{"compound": "LaBiO₃", "space_group": "R3̄", "system": "neutral bismuth-site vacancy, supercell of 30 atoms", "method": "HSE12", "remark": "doubtful", "calculated maximum bandgap in the neighbourhood of the Fermi energy [eV]": 1.804}
{"compound": "Sr₂CoGe₂O₇", "space_group": "P4̄2₁m", "system": "cobalt-site gallium, 1/4 substitution", "method": "SOGGA", "remark": "doubtful: the moment doesn't fit the electron count, so bands are partly filled on this k-mesh", "calculated maximum bandgap in the neighbourhood of the Fermi energy [eV]": 0.880, "calculated occupied-unoccupied gap [eV]": 0.000}
{"compound": "stannite Cu2CdSnSe4", "space_group": "I-42m", "system": "Ti substituting for Sn, 1 in 4", "measured": "undoped Cu2CdSnSe4 (I-42m): band gap 0.89 eV", "method": "HSE06", "calculated maximum bandgap in the neighbourhood of the Fermi energy [eV]": 1.079, "calculated occupied-unoccupied gap [eV]": 1.079}
{"compound": "AsP5", "system": "sheet", "method": "LDA", "calculated maximum bandgap in the neighbourhood of the Fermi energy [eV]": 0.819, "calculated occupied-unoccupied gap [eV]": 0.819}
{"compound": "IrSF", "space_group": "R3m", "method": "HSE06+D3(BJ)", "calculated maximum bandgap in the neighbourhood of the Fermi energy [eV]": 2.372, "calculated occupied-unoccupied gap [eV]": 2.372}
{"compound": "MgCu₂SiS₄", "space_group": "Pmn2₁", "system": "copper-site lead, 1/8 substitution", "measured": "undoped MgCu2SiS4 (orthorhombic, Pmn21): band gap 3.2 eV", "method": "r2SCAN", "calculated maximum bandgap in the neighbourhood of the Fermi energy [eV]": 1.464, "calculated occupied-unoccupied gap [eV]": 0.000}
{"compound": "gittinsite (CaZrSi₂O₇)", "method": "N12-SX", "calculated maximum bandgap in the neighbourhood of the Fermi energy [eV]": 6.852, "calculated occupied-unoccupied gap [eV]": 6.852}
{"compound": "RbO₃I", "space_group": "R3m", "system": "rubidium-site barium, 14.3% Ba-doped", "measured": "undoped RbO3I (R3m): band gap 4.0 eV (powder)", "method": "PBE0", "calculated maximum bandgap in the neighbourhood of the Fermi energy [eV]": 3.708, "calculated occupied-unoccupied gap [eV]": 0.000}
{"compound": "eulytite (Bi₄Si₃O₁₂)", "system": "silicon-site silver, 1/6 substitution", "measured": "undoped Bi4Si3O12 (I-43d): optical gap 4.35 eV (single crystal, transmission cut-off wavelength)", "method": "N12", "calculated maximum bandgap in the neighbourhood of the Fermi energy [eV]": 2.778, "calculated occupied-unoccupied gap [eV]": 0.000}
{"compound": "SiSe2", "space_group": "P21/c", "system": "Ir substituting for Si (site 2 of 2), 1 in 8", "measured": "undoped SiSe2 (phase not stated): band gap 2.4 eV", "method": "HSE06+D3(BJ)", "remark": "doubtful: this method may have relaxed the cell to another structure than the given one", "calculated maximum bandgap in the neighbourhood of the Fermi energy [eV]": 0.733, "calculated occupied-unoccupied gap [eV]": 0.000}
{"compound": "K₂N₂O₅", "space_group": "P1", "method": "B3PW91", "calculated maximum bandgap in the neighbourhood of the Fermi energy [eV]": 4.537, "calculated occupied-unoccupied gap [eV]": 4.537}
{"compound": "Zr2I5Cl", "space_group": "Amm2", "method": "LDA", "calculated maximum bandgap in the neighbourhood of the Fermi energy [eV]": 0.566, "calculated occupied-unoccupied gap [eV]": 0.056}
{"compound": "Cu₂BiInSe₄", "space_group": "I4̄2m", "system": "bismuth-site titanium, 1/4 substitution", "method": "DD-r2SCANH", "remark": "doubtful: the step to a band edge, which was taken from another method's bands, may not hold here", "calculated maximum bandgap in the neighbourhood of the Fermi energy [eV]": 1.094, "calculated occupied-unoccupied gap [eV]": 1.094}
{"compound": "wurtzite ZnSe", "measured": "band gap 2.8 eV (wurtzite)", "method": "DD-PBE0", "calculated maximum bandgap in the neighbourhood of the Fermi energy [eV]": 2.449, "calculated occupied-unoccupied gap [eV]": 2.449}
{"compound": "Li2YO6I", "space_group": "R-3", "method": "DD-PBE0", "calculated maximum bandgap in the neighbourhood of the Fermi energy [eV]": 6.180, "calculated occupied-unoccupied gap [eV]": 6.180}
{"compound": "In₇GaP₆As₂", "space_group": "Pm", "system": "neutral indium-site vacancy (site 7 of 7), supercell of 32 atoms", "method": "MS0", "calculated maximum bandgap in the neighbourhood of the Fermi energy [eV]": 0.626, "calculated occupied-unoccupied gap [eV]": 0.000}